Calculated properties

With PET-MAD-S 1.6+D3(BJ) (machine-learned potential), we obtain for pyrite-type SnO2 [Pa-3] a bulk modulus of 230 GPa. Experimentally, it has a bulk modulus of 307 GPa (powder, diamond-anvil X-ray diffraction).

Calculations on PdAuAg2 intermetallic [Pmm2, no. 25] with EAM (force field) yield a bulk modulus of 142 GPa.

Calculations on LiAl5S8 [F-43m] with PET-OMat-S+D3(BJ) (machine-learned potential) yield a bulk modulus of 84 GPa.

Calculations on CoAl5 intermetallic [P4/mmm, no. 123] with PBE yield a bulk modulus of 98 GPa.

Calculations on ordered Ge0.5Si0.5O2 [I-4, no. 82] with MACE-MPA-0+D3(BJ) (machine-learned potential) yield a bulk modulus of 26 GPa.

With PBE, we obtain for fluorite-type Sn2Pt [Fm-3m, no. 225] a bulk modulus of 91 GPa.

Calculations on tungsten monophosphide (WP) [I4_1md, no. 109] with PBE yield a bulk modulus of 242 GPa.

Calculations on hcp metallic silver [P6_3/mmc, no. 194] with EAM (force field) yield a bulk modulus of 105 GPa. As measured, Ag (fcc, Fm-3m) has a bulk modulus of 100 GPa (commercial purity).